Computed values

At the HSE06 level, Fe₂CoNiGe₈ in Immm ((010) plane strained biaxially by -1.6%) shows a net moment of 0.1 μB/atom.

At the r²SCAN level, layered perovskite Sr2MoO4 in I4/mmm shows an energy of formation of -2.8 eV/atom.

According to rev-vdW-DF2, C2N2 in Pbca has a mean electron mass of 2.41 m_e.

According to GGA-PBEsol, BaPdSb₂ in Cmcm has an energy of formation of -0.8 eV/atom.

At the HSE06 level, Sc₂Al₃SiGe in P1̄ shows a calculated band gap of 0.0 eV.

At the MS2 level, TiMnPt₂ in P4/mmm (remark: doubtful) shows a net moment of 0.7 μB/atom.

According to HSEsol, Rh₅Cu₂ in Immm has a density of states within about 0.2 eV of the Fermi level of 0.803 states/eV per atom.

According to GGA-PBEsol, BaSrNH in Cm (-2% biaxial strain in the (010) plane) has a volume of 20 Å³/atom.

According to GGA-PBEsol, Cs3Rb2CuBiSb in R3m has a volume of 41 Å³/atom.

According to GGA-PBEsol, CeZnCd in P63/mmc (on the lattice of CeZnIn) has a calculated band gap of 0.0 eV.

At the rVV10 level, C₁₀H₈BrNO₂S in P1̄ shows a mean electron mass of 1.61 m_e.

At the r2SCAN+rVV10 level, Cr₄MgGa in P4/nmm (keeping the Cr₄AlGa lattice) (remark: doubtful: the cells may be in different spin or electronic states, so their differences needn't come from the stated change) shows a density of states within about 0.4 eV of the Fermi level of 0.360 states/eV per atom.

According to r²SCAN, SrCoGaO6 in P312 has a volume of 13 Å³/atom.

According to SevenNet-0 (machine-learned potential), CsKCu₂C₄ in P4/mmm has a lowest optical phonon at the zone centre (negative if imaginary) of 22.33 cm⁻¹.

At the PET-OMat-S (machine-learned potential) level, Fe₃PtNi₄ in C2/m (-4.5% equibiaxial strain in (010), other strain components zero) shows an energy relative to the unstrained cell of 37.95 meV/atom and a mean in-plane stress, positive in tension of -15.48 GPa.

According to PBEsol+DMFT, PtNi₇ in P6̄m2 ((0001) plane strained biaxially by +1.2%) has a largest lasting moment of a d shell in the paramagnet of 0.466 μB, a largest instantaneous moment of a d shell of 1.052 μB and a mass enhancement of the quasiparticles of 2.345.

According to rVV10, C₁₀H₈ClN₃ in P1̄ has an energy of formation of -0.1 eV/atom.

According to HSE06, TiGeO₄ in I4̄ ((001) plane strained biaxially by +0.75%) (remark: doubtful) has a mean electron mass of 2.46 m_e.

At the HSE06 level, FeCo2Ni9 in P4/mmm (at 8 GPa) (remark: doubtful: the cells may be in different spin or electronic states, so their differences needn't come from the stated change) shows a net moment of 1.2 μB/atom.

At the GGA-PBEsol level, W₃Mo₄ in Fmm2 (ε_[001] = +0.8%, uniaxial) shows a density of states within about 0.2 eV of the Fermi level of 0.580 states/eV per atom, an energy relative to the unstrained cell of 0.986 meV/atom and a uniaxial stress, positive in tension of 2.716 GPa.

According to r²SCAN, ZrW₂HfC₄ in C2/m has an energy of formation of -0.6 eV/atom.

At the PET-OMat-S (machine-learned potential) level, strontium pyrovanadate in C2/m shows a volume of 17 Å³/atom. As measured, Sr2V2O7 (P41) has a volume of 14.50 Å³/atom (diffraction).

At the DD-r2SCANH level, C2H8IN in C2/m shows a calculated band gap of 7.2 eV.

At the r2SCAN+D3(BJ)-ATM level, chlorothiazide form I (C₇H₆ClN₃O₄S₂) (+1.5% equibiaxial strain in (001), other strain components zero) (remark: doubtful) shows a mean electron mass of 5.71 m_e.